DFT results

Compound & Space group & System & Theory & Remark & Result & measured \\
\hline
Hf5Ag3 & P4/mmm, #123 & - & r2SCAN & - & V/N 20 Å3/atom & - \\
Cd2HgO3 & C2/m, #12 & at the lattice parameters of Mg2HgO3 & r2SCAN & - & near-Fermi-level density of states (DOS, window half-width ≈ 0.4 eV) 0.174 states/eV per atom & - \\
Cd6Se5Te & P-3m1, #164 & - & PBEsol & - & near-Fermi-level density of states (DOS, window half-width ≈ 0.4 eV) 0.237 states/eV per atom & - \\
Cu3VSe2Te2 & R3m, #160 & - & r2SCAN & - & electron band mass 1.66 mₑ & - \\
cubic CoO & Fm-3m, #225 & +0.8% isotropic strain within the (110) plane & LAK & not the ground state & near-Fermi-level density of states (DOS, window half-width ≈ 0.2 eV) 1.693 states/eV per atom; average electron speed at the Fermi level 0.926 10⁵ m/s; spin polarization P close to the Fermi level -99.96 %; maximum local spin moment 2.701 Bohr magnetons & unstrained CoO (NaCl type, Fm-3m): ordered moment 3.8 μB (for Co, extrapolated to 0 K) \\
MgGaB4 & P6/mmm, #191 & - & r2SCAN+D3(BJ) & - & computed VBM–CBM gap 0.0 eV & - \\
BaMg5Hg2 & Immm, #71 & - & r2SCAN & - & E_f -0.3 eV atom⁻¹ & - \\
CaTcF6 & P312, #149 & - & WC & doubtful: the average over energy may be far from the value at the Fermi level itself, and can even change the other way & near-Fermi-level density of states (DOS, window half-width ≈ 0.2 eV) 2.011 states/eV per atom & - \\
NaNbTe2 & P-6m2 & - & MGGAC & doubtful & direction-averaged hole mass mh (harmonic mean) 0.539 mₑ & - \\
Rb2TlAuH6 & Fm-3m, #225 & - & r2SCAN & - & near-Fermi-level density of states (DOS, window half-width ≈ 0.2 eV) 0.179 states/eV per atom; arithmetic mean of the Voigt and Reuss shear moduli 20.44 GPa; E_VRH 48.53 GPa; VRH Poisson's ratio 0.187; longitudinal sound speed in the polycrystalline material 2.921 km/s; transverse wave speed cT in a polycrystalline solid 1.812 km/s & - \\
Ti3Cu4 & I4/mmm, #139 & uniaxial ε_[001] = -2.4%, ε⊥ = 0 & PBEsol & - & near-Fermi-level density of states (DOS, window half-width ≈ 0.2 eV) 0.553 states/eV per atom; spin polarization P close to the Fermi level 3.42 %; maximum local spin moment 0.230 Bohr magnetons; strain energy 6.315 meV per atom; stress along the uniaxial loading direction (positive for tension) -6.069 GPa & unstrained Ti3Cu4 (I4/mmm): ordered moment 0.17 μB (single crystal, for Ti, 5 K, single-crystal neutron diffraction) \\
In3Al2BP6 & P3m1, #156 & - & GFN1-xTB (tight binding) & - & lowest zone-center optical phonon frequency (negative if imaginary) 26.52 cm⁻¹ & - \\